formula & symmetry & case & functional & remark & result & experimental value \\
\hline
defect chalcopyrite cadmium gallium selenide & I$\bar{4}$ & neutral point defect $\mathrm{V_{Cd}}$, 35-atom supercell at +3% (001) epitaxial strain & DFT-LDA & - & calculated widest gap in the density of states around E$_{F}$ 1.271 eV; calculated highest occupied to lowest unoccupied eigenvalue gap 0.000 eV & undoped CdGa2Se4 (defect chalcopyrite, I-4): band gap 2.43 eV (298 K) \\
WNbO$_{4}$ & P$\bar{6}$m2 & point defect $\mathrm{Sb_{Nb}}$, sublattice concentration 1/4 & PBE+D3(BJ) & - & average DOS within approximately ±0.4 eV of the Fermi level 0.266 states/eV per atom & - \\
TaNiB2 & - & (001) film, about 8 Å thick & DFT (PBEsol) & - & average DOS within approximately ±0.2 eV of the Fermi level 0.547 states/eV per atom & - \\
Al$_{5}$InTe$_{3}$Se$_{3}$ & - & nanosheet & r2SCAN meta-GGA & doubtful & electron affinity 3.49 eV & - \\
zinc-blende GaN & F-43m & - & DFT-LDA & - & calculated minimum vertical band gap 1.816 eV & band gap 3.3 eV (zincblende, low temperature) \\
(11$\bar{2}$0) ordered ZnSe$_{0.5}$Te$_{0.5}$ surface & R3m & slab thickness = 8.3 Å & DFT (PBEsol) & - & ionization potential 5.41 eV & - \\
GaAlO$_{3}$ & R32 & neutral point defect $\mathrm{V_{O}}$ (site 2 of 2), 40-atom simulation cell, with respect to the elemental phases & PBEsol+D3(BJ) & doubtful: it includes the strain energy of another functional's geometry & E$_{form}$ 6.68 eV & - \\
Al$_{5}$PAs$_{3}$Sb & Cm & - & HSE06 hybrid DFT & - & calculated widest gap in the density of states around E$_{F}$ 1.169 eV; calculated highest occupied to lowest unoccupied eigenvalue gap 1.169 eV & - \\
Chevrel-phase Mo$_{6}$InSe$_{8}$ & R$\bar{3}$ & point defect $\mathrm{S_{Se}}$ (3-fold site), sublattice concentration 1/16 & DFT (PBEsol) & - & substitution energy -0.54 eV & - \\
rutile (titanium dioxide) & - & point defect $\mathrm{N_{O}}$, sublattice concentration 1/16 & DFT (PBEsol) & - & cell parameter a 4.602 angstrom; cell length c 2.950 angstrom; avg. dopant–NN distance (3 neighbors) 1.989 angstrom; per-atom volume change ΔV/V$_{0}$ 0.680 % & - \\
Mo$_{3}$S$_{4}$SeTe & Cm & nanosheet, N = 3 layers & r²SCAN+D3(BJ) & doubtful & electron affinity 3.87 eV & - \\
alpha-cristobalite silica & - & neutral point defect $\mathrm{V_{Si}}$, supercell size: 24 atoms & PBE0@PBE & - & calculated widest gap in the density of states around E$_{F}$ 3.721 eV; calculated highest occupied to lowest unoccupied eigenvalue gap 2.877 eV; total spin magnetic moment of the cell 4 μB; maximum site-projected spin moment 0.566 μB & undoped SiO2 (amorphous, fused silica): band gap 9.0 eV (298 K) \\
pyrite-type rhodium ditelluride & - & neutral point defect $\mathrm{Rh_{Te}}$, supercell size: 24 atoms & DFT (PBEsol) & - & average DOS within approximately ±0.4 eV of the Fermi level 0.627 states/eV per atom & - \\
ordered Ga$_{0.25}$Al$_{0.75}$N & P3m1 & neutral point defect $\mathrm{N_{i}}$, 32-atom supercell at +3% (0001) epitaxial strain & r²SCANh & - & calculated widest gap in the density of states around E$_{F}$ 1.887 eV; calculated highest occupied to lowest unoccupied eigenvalue gap 0.000 eV; total spin magnetic moment of the cell 1 μB; maximum site-projected spin moment 0.348 μB & Ga0.25Al0.75N (alloy, wurtzite, P63mc): band gap 5.25 eV (film, 300 K, deep-UV photoluminescence) \\
AlH3 & R-3c & (11-20) surface, 9.0 Å film & DFT (PBE) & - & surface energy per unit area 0.56 J/m2 & - \\
TiMoSe4 & P-6m2 & - & optB88-vdW & - & average DOS within approximately ±0.4 eV of the Fermi level 0.331 states/eV per atom & - \\
BaMn$_{2}$Sb$_{2}$ & I4/mmm & neutral point defect $\mathrm{V_{Sb}}$, supercell size: 25 atoms & r2SCAN meta-GGA & - & total spin magnetic moment of the cell 1 μB; maximum site-projected spin moment 4.256 μB & - \\
zirconium carbide & - & (001)-oriented slab, roughly 9 angstroms thick & DFT (PBEsol) & - & work function Φ 4.01 eV & - \\
Sb$_{2}$Se$_{2}$Te & R3m & nanosheet, N = 3 layers & PBEsol+D3(BJ) & doubtful & work function Φ 5.56 eV & - \\
SnPtS4 & C2/m & sheet, 2 layers & DFT-LDA & - & ionization potential 6.17 eV & - \\
(001) Ag$_{2}$Cd surface & Immm & slab thickness = 13.5 Å & optB88-vdW & - & work function Φ 4.44 eV & - \\
AgGaNBr & R3m & - & PET-OMat-S (machine-learned potential) & - & formation enthalpy -0.19 eV/atom & - \\
InGaAlP3 & Imm2 & - & r2SCAN meta-GGA & doubtful: it includes the strain energy of another functional's geometry & formation enthalpy -0.52 eV/atom & - \\
(110) zinc-blende silicon carbide surface & - & slab thickness 9.3 Å, H-passivated & DFT (PBEsol) & - & ionization potential 5.09 eV & - \\
Ta2O5 & Cmmm & (010) surface, 19.7 Å film & DFT (PBE) & - & ionization potential 5.61 eV & - \\
Ga$_{13}$Ge$_{2}$ & R$\bar{3}$m & - & WC & doubtful & average DOS within approximately ±0.4 eV of the Fermi level 0.255 states/eV per atom & - \\
VW$_{2}$NbS$_{8}$ & Pmm2 & point defect $\mathrm{Cl_{S}}$ (site 3 of 4), sublattice concentration 1/16 & r²SCAN+D3(BJ)-ATM & - & average DOS within approximately ±0.4 eV of the Fermi level 0.245 states/eV per atom; spin polarization near the Fermi level -32.19 % & - \\
GeBi$_{2}$Sb$_{2}$Te$_{7}$ & P3m1 & point defect $\mathrm{Hf_{Sb}}$ (site 1 of 2), sublattice concentration 1/6 & rVV10 & doubtful: the moment doesn't fit the electron count, so bands are partly filled on this k-mesh & total spin magnetic moment of the cell 0.533 μB; maximum site-projected spin moment 0.088 μB & - \\
Ge$_{2}$Sc$_{2}$Se$_{5}$ & P$\bar{3}$m1 & nanosheet, number of layers: 1 & HSE06 hybrid DFT & - & electron affinity 4.73 eV & - \\
1T-SnSe2 & P-3m1 & sheet, 5 layers & PBE+D3(BJ) & - & ionization potential 5.82 eV & - \\
silver & R$\bar{3}$m & - & revPBE & - & average DOS within approximately ±0.2 eV of the Fermi level 0.271 states/eV per atom; average band velocity magnitude at E$_{F}$ 13.16 10⁵ m/s & - \\
MoWSe4 & P-6m2 & neutral W vacancy, 24-atom cell & vdW-DF & doubtful: the moment doesn't fit the electron count, so bands are partly filled on this k-mesh & total spin magnetic moment of the cell 0.744 μB; maximum site-projected spin moment 0.125 μB & - \\